First-principles data

crystal  symmetry  system  observed  method  remark  result
cadmium gallate spinel  -  -  band gap = 3.5 eV (powder, diffuse reflectance)  LDA  -  calculated maximum gap around the Fermi energy 1.689 eV; calculated energy separation between the highest filled and lowest empty states 1.689 eV
PbTaSi2C2Ge2  P2  -  -  PBE  -  average distance from Si to its 2 nearest neighbors 1.886 Å; average distance from Ta to its 2 nearest neighbors 2.064 Å
PtP2SnSe6  C2  sheet, 1 layer  -  HSE06@PBE  -  electron affinity χ 4.29 eV
Zr3O  P6322  neutral O interstitial, 24-atom cell, Zr-rich  -  r2SCAN  doubtful: it includes the strain energy of another functional's geometry  E_form 0.36 eV
NiPt  R-3m  (11-20) surface, 4.0 Å film  -  revPBE  -  electron work function 4.32 eV
YScInN3  I4mm  (110) surface, thickness t = 9.4 Å  -  r2SCAN  -  surface formation energy 1.01 J/m^2
Ru2Pt  R32  Cu_Ru defect (next to 6 Pt and 6 Ru), substituted fraction x = 1/16  -  PBEsol  -  mean density of states in a window of roughly ±0.4 eV centred on E_F 1.107 states/eV per atom
PtCu4  R-3m  -  -  MACE-MPA-0 (machine-learned potential)  -  formation energy from the elements -0.05 eV atom⁻¹